Simulation summary

1. orthorhombic Br1 P1 Si1 (Ima2): PET-MAD-S 1.6+D3(BJ) (machine-learned potential) (remark: doubtful: it relaxed to a cell whose proportions differ from the given one's by over 8%) formation energy -0.14 eV atom⁻¹
2. MgHgBi (F-43m): SevenNet-0 (machine-learned potential) atomic volume 28.8 Å3/atom
3. Zn5S3SeTe (R3m), -3.6% biaxial strain in the (0001) plane: r2SCAN0 calculated band gap 1.82 eV
4. NiPdGeSi (Pm): MACE-MPA-0 (machine-learned potential) frequency of the lowest Γ-point optical mode (negative values denote imaginary frequencies) 87.09 cm-1
5. beta-stannous telluride: DFT (PBE) atomic volume 33.4 Å3/atom; vs observed: volume 31.11 Å³/atom (diffraction)
6. Sn2ZrPtS4Se4, sheet: PBE0@PBE valence band maximum below the vacuum level 6.77 eV
7. rhombohedral Al1 Co1 Ni2 (R3m): PET-OMat-S (machine-learned potential) frequency of the lowest Γ-point optical mode (negative values denote imaginary frequencies) 104.0 cm-1
8. monoclinic Ge2 Ni1 Pt3 Si2 (Pm): PET-OMat-S (machine-learned potential) atomic volume 15.3 Å3/atom
9. tetragonal Mo2 Ta2 W1 (I4mm), +1.5% equibiaxial strain in (001): PET-OMat-S (machine-learned potential) E_strain 9.324 meV atom⁻¹, ⟨σ∥⟩ (tension positive) 5.869 GPa
10. monoclinic Co2 Pd1 Pt1 Si4 (Pm): DFT (PBEsol) formation energy -0.69 eV atom⁻¹
11. In8 S1 Se3 Te4, free-standing 2D crystal, in-plane strain: +0.75%, biaxial: PBE0@PBE (remark: doubtful) CBM depth below vacuum 3.64 eV
12. tetragonal Al5 Ta3 W2 (P4/mmm): MACE-MPA-0 (machine-learned potential) frequency of the lowest Γ-point optical mode (negative values denote imaginary frequencies) 40.01 cm-1